Simulation summary

With HSEsol, we obtain for a TiGeO₄(010) slab (#65) (9.8 Å film) a calculated smallest direct gap of 2.257 eV. With DFT-LDA, we obtain for Na4SeSO8 (F222) (remark: doubtful) a hole mass (harmonic mean over directions) of 4.123 m_e. Calculations on PbSr (#11) with DFT (PBEsol) yield a volume of 35.6 Å³/atom. Measurements on PbSr (Cmcm) find a volume of 35.66 Å³/atom (diffraction). With PET-OMat-S (machine-learned potential), we obtain for a germanium substitutional on boron (GeB) in a sheet of AlBN₂ (1 in 8) a substitution energy of 2.50 eV. Calculations on an arsenic substitutional on oxygen (AsO) (site 5 of 5) in SiO₂ (#5) (1 in 24) with DFT-LDA yield a net spin moment of the cell of 1 μB and a largest spin moment on one atom of 0.298 μB. Calculations on Sn₂SiGeO₈ (#5) with HSEsol yield a calculated band gap of 4.35 eV. Calculations on the (110) surface of Cs2HfCl6 (Fm-3m) (10.9 Å film) with DFT (PBEsol) yield a surface energy of 0.09 J/m2. Calculations on the neutral tin vacancy (VSn) in Pt₂SnSe₆ (#164) (36-atom cell) with PBE+D3(BJ) yield a density of states within about 0.4 eV of the Fermi level of 0.351 states/eV per atom. Calculations on Bi₃InPd₄Au₈ (#139) with PET-MAD-S 1.6 (machine-learned potential) yield a volume of 19.0 Å³/atom. Calculations on the (11-20) surface of Na2TaNbO6 (R-3) (11.1 Å film) with WC yield a calculated band gap of 2.64 eV. Calculations on the (0001) surface of corundum-type In2O3 (R-3c) (9.8 Å film) with DFT (PBEsol) yield an electron affinity of 5.14 eV. In experiments on In2O3 (Ia-3), the electron affinity is 4.5 eV. With DFT-LDA, we obtain for Bi₄SeS₃Cl₄ (#6) a mean electron mass of 0.44 m_e.